Simulation summary

[r2SCAN meta-GGA] orthorhombic Ti3CN2 (Cmcm), (001) surface plane, 8.5 Å thin film: computed band gap E_g = 0.00 eV
[rVV10] orthorhombic W2TiMoTe8 (Pmm2), neutral antisite Ti on the Te sublattice (Ti_Te) (next to 1 Mo and 2 W), simulation box of 24 atoms: density of states within about 0.4 eV of the Fermi energy = 0.587 states/eV per atom
[HLE16] rhombohedral CaB2GeO6 (R-3), Pb substitutional on Ge (Pb_Ge), sublattice concentration 1/4: computed largest gap near E_F = 3.133 eV, computed highest occupied to lowest unoccupied eigenvalue gap = 3.133 eV
[r²SCAN+SOC] Sr2Pd3ZnGa4 (P-4m2): density of states within about 0.4 eV of the Fermi energy = 0.481 states/eV per atom
[r²SCAN+SOC] orthorhombic Rh4CuAl3 (Pmmm), neutral antisite Cu on the Rh sublattice (Cu_Rh) (next to 4 Al and 4 Cu), simulation box of 32 atoms: density of states within about 0.4 eV of the Fermi energy = 0.319 states/eV per atom
[WC] trigonal SrCaGe (P31m), Ta substitutional on Sr (Ta_Sr), sublattice concentration 1/9: computed highest occupied to lowest unoccupied eigenvalue gap = 0.000 eV
[DFT (PBEsol)] monoclinic ordered Ge1.5Sn1.5Pb (C2): computed band gap E_g = 0.00 eV
[r2SCAN meta-GGA] orthorhombic CaMg5Pt6 (Cmmm): density of states within about 0.4 eV of the Fermi energy = 0.226 states/eV per atom
[r2SCAN meta-GGA] orthorhombic Cu2HgSiS4 (Pmn2_1), Sb substitutional on S (Sb_S) (site 3 of 3), sublattice concentration 1/16 (remark: doubtful): computed largest gap near E_F = 0.299 eV
[DFT (PBEsol)] tetragonal MgZr2As2 (P4/mbm): E_f = -0.90 eV/atom
[BLYP] CuBC4N4 (P-43m), Cl substituting for Cu, 1 in 4 (remark: doubtful: it includes the strain energy of another functional's geometry): substitutional energy = 3.41 eV
[r2SCAN meta-GGA] Cu4Zn2Si2TeSe7 (P1) (remark: doubtful): direction-averaged hole mass m_h (harmonic mean) = 0.367 m_e
[r²SCAN+SOC] hexagonal ordered Hf0.5Zr0.5B2 (P6/mmm), (11-20) surface plane, 4.7 Å thin film: density of states within about 0.2 eV of the Fermi energy = 0.360 states/eV per atom
[DFT-LDA] tetragonal MoPd3 (I4/mmm), (100) surface plane, 3.8 Å thin film: E_vac − E_F = 5.35 eV
[r2SCAN meta-GGA] orthorhombic LaCu10In (Pmmm), neutral Cu monovacancy (V_Cu) (site 3 of 5), simulation box of 24 atoms: density of states within about 0.4 eV of the Fermi energy = 0.392 states/eV per atom
[r2SCAN meta-GGA] orthorhombic Ta2O5 (Cmmm), neutral O self-interstitial (O_i), 28-site supercell, μ_Ta at the Ta-rich limit (remark: doubtful: it includes the strain energy of another functional's geometry): ΔE_f = 5.00 eV
[BLYP] hexagonal NiSn3 (P6_3/m), (0001) surface plane, 7.9 Å thin film (remark: doubtful): density of states within about 0.2 eV of the Fermi energy = 0.571 states/eV per atom
[r2SCAN meta-GGA] Ti6NiAs2, slab model of the (10-10) surface, film thickness ~12 Å, plane indexed on the ordered lattice, Zr replacing the outermost Ti atoms (remark: doubtful): E_vac − E_F = 3.50 eV
[DFT (PBEsol)] tetragonal YNbO4 (I4_1/a), (101) surface plane, 9.3 Å thin film: surface energy = 1.11 J/m²
[r2SCAN meta-GGA] orthorhombic ordered Hf2Te0.5S0.5 (Amm2): density of states within about 0.4 eV of the Fermi energy = 0.382 states/eV per atom
[HSE06 hybrid DFT] hexagonal LaV6Sn6 (P6/mmm): computed band gap E_g = 0.00 eV
[HSE06 hybrid DFT] tetragonal LaIrRhSnP (P4/nmm), (100) surface plane, 8.2 Å thin film (remark: doubtful: it includes the strain energy of another functional's geometry): surface energy = 1.09 J/m²
[r²SCAN+D3(BJ)] rhombohedral InGa4NAs4 (R3m), (11-20) surface plane, 3.9 Å thin film: valence band maximum below the vacuum level = 5.55 eV
[rev-vdW-DF2] monoclinic WMoS2Se2 (C2/m), 2D sheet, 1 layer thick (remark: doubtful): electron affinity χ = 3.60 eV
[HSE03] CdSnO3 (Pnma), (100) surface, 11.2 Å film: computed band gap E_g = 2.22 eV; vs observed: bulk CdSnO3 (Pnma): band gap = 3.0 eV (powder)
[SevenNet-0 (machine-learned potential)] GeSiO4 (P-421m), neutral O interstitial, 24-atom cell, from the pure elements: ΔE_f = 3.07 eV
[PET-OMat-S (machine-learned potential)] monoclinic Sr3CaAu2P2 (Cm): E_f = -0.89 eV/atom
[r2SCAN meta-GGA] MgTi3O6, slab model of the (11-20) surface, around 8 Å in thickness, indices relative to the ordered structure's axes: electron affinity χ = 3.89 eV
[r2SCAN meta-GGA] tetragonal Ti4Fe3Pd (P4/mmm), neutral Fe monovacancy (V_Fe) (site 2 of 3), simulation box of 32 atoms (remark: doubtful): density of states within about 0.4 eV of the Fermi energy = 0.732 states/eV per atom, spin polarization P close to the Fermi level = -8.16 %, net spin magnetisation per cell = 3.562 μ_B, highest spin moment of any atom = 2.009 μ_B
[r2SCAN meta-GGA] cubic Ti6AlSnC2 (Fm-3m): cell volume per atom = 14.8 Å^3/atom
[MS-PBEl] Hf3TiC3N (Amm2): density of states within about 0.4 eV of the Fermi energy = 0.191 states/eV per atom
[r2SCAN meta-GGA] hexagonal TiAg2 (P6/mmm), (10-11) surface plane, 8.9 Å thin film: mean nearest-neighbour distance = 2.654 Å, slab thickness between the outermost nuclei = 7.356 Å, shortest interatomic distance = 2.525 Å